ordered In0.5GaAl0.5O3 [R-3, rhombohedral], O_i⁰, 40-atom supercell, referenced to the pure elements by HSE06 (remark: doubtful: it includes the strain energy of another functional's geometry) => formation energy 1.99 eV
Sc3PtAu2In3 [P31m], Cu substituting for Au, 1 in 6 by PBEsol => substitution energy 1.12 eV
Cu2 Se3 Sn1 Te1 Zn1 [Cm, monoclinic], P_Te, on 1 of 4 sublattice sites by rev-vdW-DF2 => density of states within about 0.4 eV of the Fermi level 0.281 states/eV per atom
Ba2BiNbO6 (barium bismuth niobium oxide) [R3, rhombohedral], Nb_i⁰, 30-atom supercell, referenced to the pure elements by LDA (remark: doubtful: it includes the strain energy of another functional's geometry) => formation energy -0.45 eV
HfZrAg [I4mm], (100) surface, 8.0 Å film by PBEsol => work function 3.50 eV
TiPd2 [I4/mmm], Sn substituting for Pd, 1 in 18 by vdW-DF => density of states within about 0.4 eV of the Fermi level 0.578 states/eV per atom
L12 PtNi3, Nb_Pt, on 1 of 8 sublattice sites by PBEsol => substitution energy -0.70 eV
Zr5InPb3 [P63/mcm], Ga substituting for In, 1 in 4 by PBEsol => density of states within about 0.4 eV of the Fermi level 0.664 states/eV per atom
CuIrS2 (copper iridium sulfide) [C2/m, monoclinic], (100) face, 17.5 Å thick film by PBEsol => surface energy 0.92 J/m²
HfMoO5 (hafnium molybdenum oxide) [Pm, monoclinic] by SCAN => formation energy -2.74 eV per atom
4Hb-tantalum disulfide [P6_3/mmc, hexagonal] by HSEsol => density of states within about 0.4 eV of the Fermi level 0.428 states/eV per atom
Mn-Au-Ag compound MnAu4Ag [P4/mmm, tetragonal] by BEEF-vdW (remark: not the ground state) => density of states within about 0.2 eV of the Fermi level 0.367 states/eV per atom, spin polarisation near the Fermi level -23.23 %, largest spin moment on one atom 4.034 μB
Pd-Au compound PdAu3 [P6_3/mmc, hexagonal] by PET-OMAD-S (machine-learned potential) => formation energy -0.07 eV per atom; vs experiment: PdAu3 (alloy, Fm-3m): formation enthalpy -32 kJ/mol (298 K, direct reaction calorimetry)
Mo2AsP [P-6m2], neutral P vacancy, 36-atom cell by LDA => density of states within about 0.4 eV of the Fermi level 0.561 states/eV per atom
MoSeTe [P63mc], sheet, 4 layers by LDA (remark: doubtful) => electron affinity 3.80 eV
Br1 Cl1 Zr1, v_Cl⁰ in a sheet, 36-atom simulation cell by HSE06 => theoretical widest gap near the Fermi level 0.760 eV, theoretical gap between filled and empty levels 0.760 eV, net spin moment of the cell 1 μB, largest spin moment on one atom 0.344 μB
Sc6RuTe2 (scandium ruthenium telluride) [P31m, trigonal], P_Te, on 1 of 6 sublattice sites by PET-OMat-S (machine-learned potential) => substitution energy -0.41 eV
Ge1 In1 Sb1 Te4 [R3m, rhombohedral], two-dimensional structure, number of layers: 1 by r²SCAN+rVV10 => theoretical band gap 0.52 eV
RbUCuS3 [Cmcm], Se substituting for S (5-fold site), 1 in 18 by SevenNet-l3i5 (machine-learned potential) => substitution energy 0.27 eV
Ag-In compound Ag2In [P-6m2, hexagonal], Al_In (site 1 of 3), on 1 of 16 sublattice sites by r2SCAN => lattice constant a 3.078 Å, lattice constant c 28.12 Å, mean distance from the doped site to its 12 nearest neighbours 2.977 Å, change in volume per atom -0.874 %
NbVB (niobium vanadium boride) [I4/mmm, tetragonal], (100) face, 6.6 Å thick film by optB88-vdW => density of states within about 0.2 eV of the Fermi level 0.862 states/eV per atom
RbAgS3 (rubidium silver sulfide) [C2/c, monoclinic] by TASK => hole mass (harmonic mean over directions) 3.515 m_e
Ca3PClBr2 [P4/mmm] by PBEsol+D3(BJ) => formation energy -2.13 eV per atom
Fe-Co-Ni compound FeCo4Ni4 [I4/mmm, tetragonal] by PET-OMat-S (machine-learned potential) => shear modulus (Hill average) 86.36 GPa, Young's modulus (Hill average) 223.7 GPa, elastic constant C11 332.7 GPa, elastic constant C12 64.69 GPa, elastic constant C13 150.9 GPa, elastic constant C33 237.9 GPa
Mn-Fe-Co compound Mn2Fe5Co [P3m1, trigonal] by MACE-MPA-0 (machine-learned potential) => volume 10.5 Å³ per atom
Cl1 H2 La1 [R-3m, rhombohedral], two-dimensional structure, number of layers: 1 by HISS => electron effective mass 1.22 electron masses
F1 K1 Nb2 O6 Sr1 [Immm, orthorhombic], Ti_Nb, on 1 of 8 sublattice sites by r²SCAN+D3(BJ)-ATM => theoretical widest gap near the Fermi level 2.237 eV, theoretical gap between filled and empty levels 0.000 eV
As1 Br6 Fr2 Na1(110) surface [Fm-3m, cubic], 11.7 Å thick film by r2SCAN => theoretical band gap 2.58 eV
wurtzite ZnO [P63mc], Pd substituting for Zn, 1 in 18 by PBEsol+DMFT => largest lasting moment of a d shell in the paramagnet 1.735 μB, largest instantaneous moment of a d shell 1.800 μB
As1 Sc5 Se5(100) surface [C2/m, monoclinic], 11.4 Å thick film by HSE06 => theoretical band gap 0.00 eV
CsRbHgF6 [P3m1], neutral H interstitial, 27-atom cell by PBEsol (remark: doubtful: the cells may differ in a second way, such as a distortion that only some of them made, so their differences needn't come from the stated change) => density of states within about 0.4 eV of the Fermi level 0.513 states/eV per atom
As2 Cu3 La3 Mg3 P4 [Cm, monoclinic] by r2SCAN (remark: doubtful) => electron effective mass 0.51 electron masses